Compound; Symmetry; Case; Method; Remark; Result; experiment
hafnium titanium vanadium oxide HfTi₂VO₈; P2; -; PBE+U; doubtful: the run may have ended in a false, metastable or unconverged electronic or spin state; largest atomic spin magnetic moment 1.145 Bohr magnetons; -
europium zinc germanide EuZn₂Ge₂; P4/nmm; under biaxial strain of +4.5% in the (110) plane; GGA-PBEsol; -; "largest atomic spin magnetic moment 6.564 Bohr magnetons; strain energy 29.65 meV per atom; mean in-plane normal stress in the tension-positive convention 5.263 GPa"; -
niobium zirconium chromium nitride NbZrCrN₃; I4mm; -; HSE06 hybrid DFT; "not the ground state; doubtful: differences from other cells or methods may come from unequal k-meshes, smearings or other settings"; largest atomic spin magnetic moment 2.745 Bohr magnetons; -
τ-Ni₂₁B₆Sb₂; -; -; GGA-PBE; -; largest atomic spin magnetic moment 0.010 Bohr magnetons; -
LiTlCr4O9; C2/m; -; r2SCAN meta-GGA; -; largest atomic spin magnetic moment 2.690 Bohr magnetons; -
zinc cobalt oxide Zn₄Co₆O₁₃; Fmm2; -; PBE+U; -; largest atomic spin magnetic moment 2.940 Bohr magnetons; -
iron gallium oxide Fe₂GaO₄; Imma; under biaxial strain of -1% in the (100) plane; WC; -; largest atomic spin magnetic moment 3.619 Bohr magnetons; -
NiP₂O₆; P1̄; -; vdW-DF-C09; -; largest atomic spin magnetic moment 1.615 Bohr magnetons; -
lutetium yttrium cobalt carbide LuYCo₈C₈; P4̄m2; -; GGA-PBE; -; largest atomic spin magnetic moment 0.000 Bohr magnetons; -
sodium iron oxide NaFeO₂; C2/m; -; HSE06 hybrid DFT; -; largest atomic spin magnetic moment 4.190 Bohr magnetons; NaFeO2 (β, Pna21): ordered moment = 4.2 μB (for Fe, 290 K)
silver thallium chromium fluoride Ag₂TlCrF₆; P4/mnc; -; r2SCAN meta-GGA; -; largest atomic spin magnetic moment 2.870 Bohr magnetons; -
europium thallium arsenide Eu₃TlAs₃; Pnma; -; PBE+U; -; largest atomic spin magnetic moment 6.730 Bohr magnetons; -
vanadium iron oxide V₇FeO₁₂; Cm; -; r2SCAN meta-GGA; -; largest atomic spin magnetic moment 3.630 Bohr magnetons; -
Eu₃GeO₅; R3m; -; PBE+U; -; largest atomic spin magnetic moment 6.730 Bohr magnetons; -
cadmium nickel oxide CdNi₂O₄; Fd3̄m; in the unit cell of ZnNi₂O₄; GGA-PBEsol; -; largest atomic spin magnetic moment 0.706 Bohr magnetons; -
iron niobium oxide FeNbO₄; F222; -; GGA-PBEsol; -; largest atomic spin magnetic moment 3.722 Bohr magnetons; -
lanthanum yttrium titanium oxide LaYTi₂O₆; P3̄m1; -; GGA-PBE; -; largest atomic spin magnetic moment 0.149 Bohr magnetons; -
MgMnO2; C2/m; -; GGA-PBE; -; largest atomic spin magnetic moment 4.394 Bohr magnetons; -
BaCrOF₄; Fdd2; -; PBE+U; -; largest atomic spin magnetic moment 2.150 Bohr magnetons; -
calcium manganese antimonide CaMn₂Sb₂; P3̄m1; pressure: 6 GPa; GGA-PBE; -; largest atomic spin magnetic moment 3.537 Bohr magnetons; CaMn2Sb2 (P-3m1): ordered moment = 3.38 μB (for Mn, by neutron diffraction, on a powder, where another study found 2.8 μB)
Cr6Ga2Al3; P63mc; -; GGA-PBE; -; largest atomic spin magnetic moment 2.300 Bohr magnetons; -
CuFeC2O6; R-3; -2.25% biaxial strain in the (0001) plane, other dimensions held; PBE+D2; -; largest atomic spin magnetic moment 3.656 Bohr magnetons; -
CdCl2-type NiI₂; R3̄m; -; WC; not the ground state; largest atomic spin magnetic moment 1.247 Bohr magnetons; ordered moment = 1.6 μB (for Ni, at 4.2 K)
lead titanium ruthenium oxide Pb₂TiRuO₆; Pmm2; -; GGA-PBE; -; largest atomic spin magnetic moment 0.453 Bohr magnetons; -
yttrium chromium iron oxide Y₂CrFeO₆; P2₁/c; -; PBE+U; -; largest atomic spin magnetic moment 4.270 Bohr magnetons; -
RbNi2F6; C2/c; -; PBE+U; -; largest atomic spin magnetic moment 2.310 Bohr magnetons; -
strontium scandium nickel oxide Sr₄Sc₂Ni₂O₉; Fmmm; -; r2SCAN meta-GGA; -; largest atomic spin magnetic moment 1.380 Bohr magnetons; -
Cd3Pr; R-3m; +2% biaxial strain in the (0001) plane, other dimensions held; DFT-LDA; -; largest atomic spin magnetic moment 2.236 Bohr magnetons; -
vanadium indium oxide VInO₃; R3c; -; GGA-PBE; doubtful; largest atomic spin magnetic moment 1.830 Bohr magnetons; -
alpha-NiMoO4; C2/m; -; PBE+U; -; largest atomic spin magnetic moment 1.790 Bohr magnetons; ordered moment = 1.62 μB (for Ni, 1.5 K, neutron powder diffraction)
La₂Mn₂O₃Se₂; I4/mmm; uniaxial [100] strain of -3%, laterally clamped; r2SCAN meta-GGA; -; "largest atomic spin magnetic moment 3.893 Bohr magnetons; strain energy 9.560 meV per atom; uniaxial stress (tension positive) -5.888 GPa"; unstrained La2Mn2O3Se2 (I4/mmm): ordered moment = 4.223 μB (for Mn, 12 K, time-of-flight neutron powder diffraction)
Cr₃AlB₆O₁₅; R3; -; PBE+U; -; largest atomic spin magnetic moment 2.930 Bohr magnetons; -